First-principles data

Q: What does SevenNet-l3i5 (machine-learned potential) give for Au substituting for Cu in CuFeCoGe2 (P2/c) (1 in 6)?
A: The substitution energy is 0.45 eV.

Task: estimate the r²SCAN result for a slab model of the (110) surface of Sc$_2$PdCu$_2$ (thickness ≈ 12 Å, indices referred to the ordered cell, Ag substituted for the outermost Cu).
Answer: average DOS within approximately ±0.2 eV of the Fermi level 0.559 states/eV per atom

Q: What does r²SCAN give for the (001) surface of Zr3Sn (Cmcm) (10.3 Å film)?
A: The E$_{surf}$ is 1.56 J m⁻².

Q: What does HSE give for Ir-site Pd in MoIr$_3$ (P6$_3$/mmc) (1 in every 18 substituted)?
A: The substitution energy is 0.88 eV.

Q: What does r2SCAN+rVV10 give for KIrF6 (R-3m) (remark: doubtful: it includes the strain energy of another functional's geometry)?
A: The enthalpy of formation is -2.13 eV per atom.

Task: estimate the HSE result for NbMo3 (Immm).
Answer: theoretical band gap 0.00 eV

Q: What does r2SCAN+rVV10 give for K substituting for Sr in cubic perovskite SrFeO3 (Pm-3m) (1 in 8)?
A: The average DOS within approximately ±0.4 eV of the Fermi level is 0.147 states/eV per atom, the spin polarization near E$_F$ is 2.80 % and the largest on-site spin moment is 3.210 μB.

Q: What does PBE0-1/3 give for ordered Zn$_{0.4}$Hg$_{0.6}$S$_{0.4}$Te$_{0.6}$ (Cm)?
A: The theoretical band gap is 0.54 eV.

Task: estimate the r²SCAN result for FeCo2Pt5Ni2 (P2/m) (remark: without LO-TO splitting).
Answer: maximum zone-center phonon frequency (no LO-TO splitting) 249 1/cm

Task: estimate the r²SCAN result for a slab model of the (001) surface of Hf$_2$Sn (around 14 angstroms thick, outermost hafnium swapped out for titanium).
Answer: average DOS within approximately ±0.2 eV of the Fermi level 1.379 states/eV per atom

Task: estimate the mBEEF result for CaPtGe(001) surface (P2$_1$/c) (film 3.5 angstroms in thickness) (remark: doubtful: it includes the strain energy of another functional's geometry).
Answer: E$_{surf}$ 1.22 J m⁻²

Q: What does HSE give for RuNi$_2$Cu$_2$(11$\bar{2}$0) surface (R$\bar{3}$m) (film 7.7 angstroms in thickness) (remark: doubtful: it includes the strain energy of another functional's geometry)?
A: The E$_{surf}$ is 2.16 J m⁻².

Q: What does r²SCAN give for ScCu4Ga3O8 (P2/m)?
A: The unit cell dimension a is 5.245 Å, the cell parameter along the b axis is 3.030 Å and the c is 11.42 Å.

Task: estimate the MACE-MPA-0 (machine-learned potential) result for Ni$_6$GaAl$_5$ (Cmmm).
Answer: incompressibility 169 GPa

Q: What does r²SCAN give for Cu substituting for Ir in IrO2 (P42/mnm) (1 in 16)?
A: The unit cell dimension a is 4.484 Å, the c is 3.154 Å, the doped-site bond distance d$_{avg}$, averaged over the 6 nearest neighbours is 2.003 Å and the ΔV/V (per-atom volumes) is -0.364 %.

Task: estimate the GGA-PBEsol result for Pd$_3$PtO$_2$Cl$_4$ (C2/m).
Answer: harmonic mean of the directional hole effective masses 1.610 m0 and alloy formation enthalpy from the I41/amd parent compounds Pd$_2$OCl$_2$ and Pt$_2$OCl$_2$ -2.672 meV atom⁻¹

Q: What does HSE give for a neutral Ge-on-Pd antisite defect (site 3 of 3) in Sr$_2$Pd$_4$CuGe$_3$ (P$\bar{4}$m2) (30-atom supercell, referenced to the pure elements) (remark: doubtful: it includes the strain energy of another functional's geometry)?
A: The formation energy E$_f$ is 0.50 eV.

Q: What does GGA-PBEsol give for K$_2$BaCd$_2$Te$_4$(010) surface (C2/m) (film 6.9 angstroms in thickness)?
A: The electron affinity is 3.10 eV.

Q: What does PET-OMAD-S (machine-learned potential) give for a neutral Cu monovacancy (site 2 of 3) in ZrCu$_3$ (C2/m) (zirconium-rich, 36 atoms/cell)?
A: The formation energy E$_f$ is 0.98 eV.

Task: estimate the AM05 result for S-site Sb (site 2 of 2) in ordered Cd$_{0.5}$Hg$_{0.5}$S (Pmc2$_1$) (1 in every 16 substituted).
Answer: theoretical largest eigenvalue gap in the neighborhood of the Fermi level 0.204 eV and theoretical energy gap between occupied and unoccupied states 0.000 eV

Q: What does HSE give for a (010) film of BaZnP (about 12 Å thick (on the ordered crystal's own axes), with Cu for the outermost Zn)?
A: The theoretical band gap is 0.89 eV.

Q: What does GGA-PBEsol give for Se-site P (4-fold site) in CsCeCdSe$_3$ (Cmcm) (1 in every 18 substituted)?
A: The total spin magnetic moment of the cell is 5 μB and the largest on-site spin moment is 0.861 μB.

Task: estimate the PET-MAD-S 1.6 (machine-learned potential) result for Au$_8$Ag$_2$InSn (C2/m).
Answer: incompressibility 101 GPa

Task: estimate the GGA-PBEsol result for the (11-20) surface of ZnO (R3m) (8.1 Å film).
Answer: theoretical minimum direct energy gap 1.297 eV
In the lab, bulk ZnO (P63mc) shows a band gap of 3.4 eV.

Q: What does HSE06+D3(BJ) give for TaSn$_2$SSe$_5$ (Cm)?
A: The average DOS within approximately ±0.4 eV of the Fermi level is 0.163 states/eV per atom.

Task: estimate the r²SCAN result for CsSnBi (Cmc2$_1$).
Answer: unit cell dimension a 4.628 Å, cell parameter along the b axis 7.982 Å, c 14.32 Å, D$_{calc}$ 5.784 g cm⁻³, average nearest-neighbor distance 3.309 Å and average bond length from Cs to its 16 closest atoms 4.412 Å

Q: What does r²SCAN give for Sc2CuGe2 (C2/m)?
A: The unit cell dimension a is 10.05 Å, the cell parameter along the b axis is 4.052 Å and the c is 9.648 Å.

Task: estimate the r²SCAN result for Ag4Hg2Sn2Se7S (Pm).
Answer: D$_{calc}$ 6.192 g cm⁻³, average nearest-neighbor distance 2.557 Å, unit cell dimension a 7.055 Å, cell parameter along the b axis 8.449 Å, c 7.446 Å and conventional unit-cell parameter β 90.39 degrees

Q: What does HSE give for the (010) surface of MgCd3S3Se (Cm) (4.1 Å film)?
A: The theoretical band gap is 3.34 eV.

Q: What does PET-OMat-S (machine-learned potential) give for the (110) surface of Ti3FeN (Cmcm) (5.7 Å film)?
A: The E$_{surf}$ is 2.02 J m⁻².

Q: What does N12 give for BaRhIrSn$_2$ (I$\bar{4}$m2)?
A: The average DOS within approximately ±0.4 eV of the Fermi level is 0.522 states/eV per atom.

Q: What does GGA-PBEsol give for a slab model of the (10$\bar{1}$0) surface of V$_2$W (t$_{film}$ ≈ 11 Å, surface ∥ parent {211}_cubic, outermost V → Cr)?
A: The average nearest-neighbor distance is 2.410 Å, the separation of the outermost nuclei along the surface normal is 9.184 Å and the substituent–host NN distance in the slab is 2.219 Å.